Lattice constant c: theory against experiment

### tetragonal Zr2Cu
| source | value | notes |
|---|---|---|
| r²SCAN | 11.18 Å | calculated |
| GGA-PBE | 11.19 Å | calculated |
| LDA | 10.92 Å | calculated |
| lab | 11.183 Å | X-ray powder diffraction |
| lab | 11.206 Å | C11b |

### LaAu2Ge2 (I4/mmm)
| source | value | notes |
|---|---|---|
| r²SCAN | 10.49 Å | calculated |
| LDA | 10.33 Å | calculated |
| GGA-PBEsol | 10.44 Å | calculated |
| lab | 10.45 Å | ThCr2Si2-type tetragonal, 300 K, powder XRD |

### NdCo3Ga2 (P6/mmm)
| source | value | notes |
|---|---|---|
| GGA-PBE | 3.843 Å | calculated |
| lab | 4.105 Å | HoNi2.6Ga2.4 type |

### Chevrel-phase LaMo6S8
| source | value | notes |
|---|---|---|
| GGA-PBE | 11.57 Å | calculated |
| r²SCAN | 11.55 Å | calculated |
| lab | 11.48 Å | rhombohedral, hexagonal axes |

### Y5Ge3 (P63/mcm)
| source | value | notes |
|---|---|---|
| r²SCAN | 6.439 Å | calculated |
| lab | 6.36 Å | D8_8 |

### Pt2Sn3 (P63/mmc)
| source | value | notes |
|---|---|---|
| GGA-PBEsol | 13 Å | calculated |
| GGA-PBE | 13.2 Å | calculated |
| r²SCAN | 13.07 Å | calculated |
| lab | 12.97 Å | - |
| lab | 12.96 Å | hexagonal, X-ray diffraction |

### TbVO4 (I41/amd)
| source | value | notes |
|---|---|---|
| PBE0 | 6.276 Å | calculated |
| GGA-PBEsol | 6.252 Å | calculated |
| GGA-PBE | 6.327 Å | calculated |
| lab | 6.324 Å | zircon |
| lab | 6.329 Å | diffraction |
| lab | 6.326 Å | powder |

### Ta5N6 (P63/mcm)
| source | value | notes |
|---|---|---|
| GGA-PBE | 10.45 Å | calculated |
| GGA-PBEsol | 10.35 Å | calculated |
| lab | 10.353 Å | diffraction |